Calculated properties

PBEsol run on Fe₂Co₃PtNi₂ in Pmmm, #47 finished: enthalpy of formation = -0.07 eV atom⁻¹
PBEsol run on ordered Zr₀.₅Ti₀.₅O₂ in P2₁/m, #11 finished: enthalpy of formation = -3.23 eV atom⁻¹; vs expt.: ZrTiO4 (alloy, Pbcn): formation enthalpy -2024 kJ/mol, or -3.497 eV/atom (298 K, oxide-melt solution calorimetry)
r2SCAN run on Ge₄ZrNbTi₂O₁₆ in I222, #23 (remark: doubtful: it includes the strain energy of another functional's geometry) finished: enthalpy of formation = -2.45 eV atom⁻¹
PET-OMAD-S (machine-learned potential) run on TiZnTe₄ in P2/m, #10 finished: enthalpy of formation = -0.34 eV atom⁻¹
vdW-DF-cx run on InAlO₃ in R32, #155 finished: enthalpy of formation = -2.37 eV atom⁻¹
LDA run on CoPdNi4Si12 in Cmmm (remark: doubtful: it includes the strain energy of another functional's geometry) finished: enthalpy of formation = -0.46 eV atom⁻¹
SevenNet-0 (machine-learned potential) run on SnGeSb4Te4S4 in Cm (remark: doubtful: it includes the strain energy of another functional's geometry) finished: enthalpy of formation = -0.17 eV atom⁻¹
PBE+D3(BJ) run on HfVS4 in P2/m, sheet, 1 layer finished: enthalpy of formation = -1.16 eV atom⁻¹